First-principles data

Ru₈Ga in I4/mmm; PBEsol (remark: without LO-TO splitting); maximum zone-center phonon frequency (no LO-TO splitting): 256 cm^-1
fcc elemental iron, -1% uniaxial strain parallel to [110]; PBEsol; V/N: 9.8 Å³ per atom; vs experiment: unstrained Fe (Fm-3m): volume = 11.89 Å³/atom (diffraction)
ScMn₂ in Fd3̄m, at the lattice parameters of HoMn₂; PBEsol; density of states within about 0.2 eV of the Fermi energy: 1.363 states/eV per atom; spin polarisation near the Fermi level: 31.70 %
WMo2Si2C5 in P3m1; MS2; density of states within about 0.2 eV of the Fermi energy: 0.495 states/eV per atom
MnFe in Cmme; PBEsol; density of states within about 0.2 eV of the Fermi energy: 1.418 states/eV per atom; average electron speed at the Fermi level: 2.418 10⁵ m/s; spin polarisation near the Fermi level: 44.29 %; maximum site-projected spin moment: 2.137 Bohr magnetons
CH7P7O4 in Pc; HSE06+D3; calculated E_g: 1.94 eV
Ca₃BiO₆ in R3̄; BLYP; calculated E_g: 0.00 eV
BaAu₂Al₂ in I4/mmm, P = 0.5 GPa; optB86b-vdW; calculated E_g: 0.00 eV
SnSTe in P2/m; rVV10; density of states within about 0.2 eV of the Fermi energy: 0.288 states/eV per atom; Voigt–Reuss–Hill shear modulus: 11.45 GPa; aggregate Young's modulus Y (VRH): 30.66 GPa; VRH Poisson's ratio: 0.339
ZrVCu₂Pb₄ in P4mm; PBEsol; crystallographic density D_x: 11.08 g/cm³; mean nearest-neighbour distance: 2.846 Å; lattice constant a: 4.328 Å; c: 8.787 Å; Pb-site bond distance averaged over the first neighbor shell: 3.065 Å
InGa₃Al₂As₂Sb₄ in P1; r2SCAN; V/N: 27.8 Å³ per atom
TaIrO₄ in Pmn2₁; LDA (remark: doubtful: it includes the strain energy of another functional's geometry); formation energy from the elements: -2.10 eV/atom